r2SCAN+D3(BJ)-ATM run on LuScB2O6 [R-3] finished: average electronic part of the relative permittivity = 3.440, directionally averaged long-wavelength refractive index = 1.855, refractive index difference n_e − n_o = -0.084
MACE-MPA-0 (machine-learned potential) run on CrNi2Ag [P4/mmm] (remark: without LO-TO splitting) finished: highest phonon wavenumber at q = 0 (without LO–TO splitting) = 259 cm⁻¹
DFT-PBEsol run on CoSn2 [I4/mcm], +2.4% uniaxial strain along [100] (remark: without LO-TO splitting) finished: highest phonon wavenumber at q = 0 (without LO–TO splitting) = 227 cm⁻¹
DFT (r2SCAN) run on Cd5HgSe3Te3 [P3m1] finished: enthalpy of formation = -0.6 eV/atom
PET-OMat-S (machine-learned potential) run on NaGeP [R3m] finished: compression modulus = 38 GPa
DFT-PBEsol run on B19 MoRh, under uniaxial strain of +2.4% in the [010] direction finished: cell parameter a = 4.358 angstrom, lattice parameter b = 2.786 angstrom, length of lattice vector c = 4.754 angstrom, crystallographic density D_x = 11.44 g cm⁻³, mean distance to the closest neighbouring atom = 2.687 angstrom, distance from rhodium to the closest atom in its first coordination shell = 2.687 angstrom
hybrid DFT (HSE06) run on ZrZnNi4 [F-43m], external pressure of 2.5 GPa (remark: without LO-TO splitting) finished: highest phonon wavenumber at q = 0 (without LO–TO splitting) = 394 cm⁻¹
MN15-L run on Ba2MgAs2 [Cmc21] finished: calculated E_gap = 1.0 eV
DFT-PBEsol run on InB4N3P2 [Cm] finished: enthalpy of formation = -0.4 eV/atom
PET-OMat-S (machine-learned potential) run on Au2ZnSiTe4 [I-4] finished: lowest q = 0 optical phonon frequency ν_opt (minus sign if imaginary) = 14.95 cm⁻¹
optB88-vdW run on CaAl2Se4 [I422] (remark: doubtful) finished: direction-averaged hole mass m_h (harmonic mean) = 0.989 mₑ
PBEsol+D3(BJ) run on As5P3 [P1] (remark: doubtful: it includes the strain energy of another functional's geometry) finished: enthalpy of formation = 0.1 eV/atom
rev-vdW-DF2 run on TiWB2 [Amm2] finished: mean density of states in a window of roughly ±0.2 eV centred on E_F = 0.218 states/eV per atom, average electron speed at the Fermi level = 4.627 10⁵ m/s
vdW-DF3-opt2 run on Cu6SeS3 [R3] finished: mean density of states in a window of roughly ±0.4 eV centred on E_F = 0.706 states/eV per atom, mixing enthalpy with respect to R32 Cu3S2 and R32 Cu3Se2 = 3.092 meV/atom
rVV10 run on ZrV2S4Se2 [P-3m1], -1.5% (0001) biaxial strain finished: mean density of states in a window of roughly ±0.2 eV centred on E_F = 0.410 states/eV per atom, spin polarization near the Fermi level = 66.36 %, maximum local spin moment = 1.065 μB, total energy per atom referenced to zero strain = 3.967 meV/atom, ⟨σ_∥⟩ (tension positive) = -2.127 GPa
r2SCAN+SOC run on rutile stannic oxide [P42/mnm], -2.4% (100) biaxial strain finished: total energy per atom referenced to zero strain = 12.62 meV/atom, ⟨σ_∥⟩ (tension positive) = -6.958 GPa
evGW0@PBEsol run on InAlB2P4 [Pmm2] finished: calculated direct gap E_g,dir = 1.151 eV
DFT (r2SCAN) run on LuNi2Si2 [I4/mmm], +2% axial strain along [100] at fixed cross-section finished: lowest q = 0 optical phonon frequency ν_opt (minus sign if imaginary) = 130.8 cm⁻¹
r2SCAN+rVV10 run on Pd2InF8 [C2/m] finished: volume = 13 Å³/atom
CHGNet 0.3.0 (machine-learned potential) run on Ca2CuO3 (dicalcium cuprate) [Immm], +2% (100) biaxial strain (remark: without LO-TO splitting) finished: highest phonon wavenumber at q = 0 (without LO–TO splitting) = 504 cm⁻¹ [lab value: unstrained Ca2CuO3 (Immm): highest zone-centre phonon 670 cm⁻¹ (powder, FTIR transmission)]
DFT (r2SCAN) run on Ca4SbTe2Cl [I4/mmm] (remark: doubtful) finished: CBM effective mass = 0.39 mₑ
DFT-PBEsol run on BaSrCa2P2O [I4mm] finished: C13 = 27.20 GPa, C33 = 96.58 GPa, C44 = 29.61 GPa, Poisson's ratio ν_H in the Hill approximation = 0.225, polycrystalline longitudinal elastic wave velocity v_l = 5.319 km/s, speed of sound (shear waves, polycrystal) = 3.167 km/s
GLLB-SC run on MgV2O6 (magnesium metavanadate) [C2/m] (remark: doubtful: the cells may differ in a second way, such as a distortion that only some of them made, so their differences needn't come from the stated change) finished: calculated E_gap = 4.2 eV
DFT (LDA) run on Ga3Al4Sb7 [I-4m2] finished: CBM effective mass = 0.04 mₑ